Within DFT-PBEsol, tetragonal Pt2Sc3Ti (space group P4/mmm, no. 123) is found to have a calculated density of 8.784 g cm⁻³, an avg. NN distance r_NN of 2.835 Å, a lattice parameter along the a axis of 3.295 Å, a unit-cell edge length c of 9.976 Å and a mean interatomic distance between platinum and its 13 nearest neighbouring atoms of 2.981 Å.
monoclinic FeMnMoV4W (space group Pm, no. 6) (2 + 2 superlattice) was studied in DFT (r2SCAN) (remark: doubtful: the cells may be in different spin or electronic states, so their differences needn't come from the stated change), where its mean density of states in a window of roughly ±0.4 eV centred on E_F equals 0.654 states/eV per atom.
Zn4S2TeSe (space group P2221) (2 + 2 superlattice) was studied in PET-OMat-S (machine-learned potential), where its bulk elastic modulus equals 57 GPa.
cubic BiMnNi6 (space group Fm-3m, no. 225) (1 + 1 superlattice) was studied in PET-OMat-S (machine-learned potential), where its bulk elastic modulus equals 154 GPa.
rhombohedral C2Gd2Ir3Rh3 (space group R-3m, no. 166) (1 + 1 superlattice) was studied in MS-B86bl (remark: doubtful: it includes the strain energy of another functional's geometry), where its heat of formation equals -0.27 eV per atom.
monoclinic Cd2SSe4Te (space group C2/m, no. 12) (1 + 1 superlattice) was studied in DFT (r2SCAN), where its heat of formation equals -0.17 eV per atom.
alpha-B2Mo (space group P6/mmm, no. 191) was studied in HSEsol, where its theoretical band gap E_g equals 0.00 eV. Experiment gives B2Mo (P6/mmm) a band gap of 0 eV (hexagonal, metallic, no gap).
Within DFT-PBEsol, monoclinic AlLaSeTe (space group Pm, no. 6) (1 + 1 superlattice) is found to have an aggregate shear-wave velocity V_S of 2.365 km s⁻¹ and a Debye temperature derived from elastic moduli of 262.4 K.
Cu3Au-type PbPt3 was studied in hybrid DFT (HSE06) (remark: doubtful: it includes the strain energy of another functional's geometry), where its heat of formation equals -0.26 eV per atom.
Within DFT-PBEsol, SrCaVO3 (space group P2/m) (1 + 1 superlattice) (remark: not the ground state) is found to have a magnetic moment per atom of 0.47 μB/atom.
Within DFT-PBEsol, tetragonal SiTaTi (space group P4/nbm, no. 125) (2 + 2 superlattice) is found to have a theoretical band gap E_g of 0.00 eV.
Zr2ZnN (space group Cmcm) was studied in hybrid DFT (HSE06), where its mean density of states in a window of roughly ±0.4 eV centred on E_F equals 0.356 states/eV per atom.
Within TM, Cs2SnGeCl2Br4 (space group Cm) (1 + 1 superlattice) is found to have an electron effective mass m* of 0.16 m_e.
Within DFT (LDA), CsAlAsH (space group P3m1) is found to have a bulk elastic modulus of 39 GPa.
Within optB88-vdW, monoclinic Ir4LiMgSn4 (space group P2_1/m, no. 11) (2 + 2 superlattice) is found to have a mean density of states in a window of roughly ±0.4 eV centred on E_F of 0.413 states/eV per atom.
CVMo (space group P3m1) (1 + 1 superlattice) was studied in DFT (LDA), where its mean density of states in a window of roughly ±0.4 eV centred on E_F equals 0.504 states/eV per atom.
tetragonal CaCs2MgSb2 (space group P-4m2, no. 115) was studied in DFT-PBEsol, where its Debye temperature derived from elastic moduli equals 158.0 K.
Within hybrid DFT (HSE06), CrB-type BNi is found to have a theoretical band gap E_g of 0.00 eV. Measurements on BNi (Cmcm) find a band gap of 0 eV (metallic, no gap).
α-Cr was studied in SCAN, where its mean density of states in a window of roughly ±0.4 eV centred on E_F equals 0.643 states/eV per atom.
Within hybrid DFT (HSE06), orthorhombic B2CNiPtY (space group Cmme, no. 67) (1 + 1 superlattice) is found to have a theoretical band gap E_g of 0.00 eV.
Within rMS-RPBEl, tetragonal FeMn4 (space group I4/m, no. 87) (remark: doubtful: it includes the strain energy of another functional's geometry) is found to have a heat of formation of 0.21 eV per atom.
orthorhombic ordered Hf0.5Zr0.5Ge2 (space group Amm2, no. 38) (1 + 1 superlattice) was studied in MS2 (remark: doubtful: it includes the strain energy of another functional's geometry), where its heat of formation equals -0.62 eV per atom.
Within DFT-PBEsol, GdCuSi (space group P63/mmc) is found to have a mean density of states in a window of roughly ±0.4 eV centred on E_F of 0.460 states/eV per atom, a DOS spin polarization near E_F of 14.15 % and a maximum atom-resolved spin moment of 6.816 μ_B.
tetragonal NiRhSb2Sr (space group P4/nmm, no. 129) was studied in hybrid DFT (HSE06), where its mean density of states in a window of roughly ±0.4 eV centred on E_F equals 0.464 states/eV per atom.
Within N12-SX, Ta (space group Im-3m) is found to have a theoretical band gap E_g of 0.00 eV. When it is measured, the band gap is 0 eV (a metal, no gap).
monoclinic CoHf2Pt (space group P2_1/m, no. 11) was studied in MACE-MPA-0 (machine-learned potential), where its Hill-averaged shear modulus G_H equals 46.32 GPa, its E_VRH equals 127.1 GPa, its frequency of the highest optical mode at Γ in the computed cell equals 180.4 cm⁻¹, its polycrystalline Poisson's ratio ν (Hill average) equals 0.372, its longitudinal sound velocity v_l (polycrystalline) equals 3.948 km s⁻¹ and its aggregate shear-wave velocity V_S equals 1.784 km s⁻¹.
tetragonal BNi2 (space group I4/mcm, no. 140) was studied in SOGGA11, where its mean density of states in a window of roughly ±0.4 eV centred on E_F equals 0.767 states/eV per atom.
tetragonal CoFeGe2Mn4 (space group P-4m2, no. 115) (2 + 2 superlattice) was studied in MACE-MPA-0 (machine-learned potential), where its heat of formation equals -0.13 eV per atom.
monoclinic AgCo2Rh2Ru (space group Pm, no. 6) (2 + 2 superlattice) was studied in DFT (r2SCAN) (remark: doubtful: it includes the strain energy of another functional's geometry), where its heat of formation equals 0.21 eV per atom.
Within HSE06+BSE, monoclinic AlGaN4Sc2 (space group Pm, no. 6) (1 + 1 superlattice) is found to have a reflectance at 589 nm of 19.00 % and an index of refraction at 589 nm of 2.545.
Within DFT-PBEsol, tetragonal AmClO (space group P4/nmm, no. 129) is found to have a magnetic moment per atom of 2.00 μB/atom.
monoclinic GeSSe (space group C2/m, no. 12) was studied in rev-vdW-DF2, where its heat of formation equals -0.28 eV per atom.